Band gap, by material and method

ZnCN2 (I-42d): calculated: mBJ 5.18 eV; LDA 3.51 eV; GW (G₀W₀@r2SCAN) 5.63 eV | lab: 4.32 eV (indirect gap)
LaAgSiS4 (Ama2): calculated: HSE06 2.64 eV; r2SCAN+rVV10 1.95 eV | lab: 2.62 eV (powder, diffuse reflectance)
Ta4Pd3Te16 (C2/m): calculated: HSE06 0.00 eV; r2SCAN+rVV10 0.00 eV | lab: 0 eV (a metal, no gap)
o-Zr3N4: calculated: DD-r2SCANH with spin-orbit coupling 2.03 eV; PBEsol 1.01 eV; LDA 0.96 eV | lab: 1.8 eV (optical absorption)
LiSi2N3 (Cmc21): calculated: LDA 4.97 eV; HSE06 6.50 eV; PBEsol 5.00 eV | lab: 6.4 eV (optical gap, the energy of exciton creation, at an unstated temperature, by diffuse reflectance)
filled skutterudite SrRu4Sb12: calculated: r2SCAN 0.00 eV; HSE06 0.00 eV | lab: 0 eV (filled skutterudite, a metal, no gap)
La2Ni2In (P4/mbm): calculated: PBE 0.00 eV; r2SCAN+rVV10 0.00 eV; LDA 0.00 eV | lab: 0 eV (a metal, no gap)
Ru3Sn7 (Im-3m): calculated: r2SCAN 0.00 eV; PBE 0.00 eV | lab: 0 eV (metallic, no gap)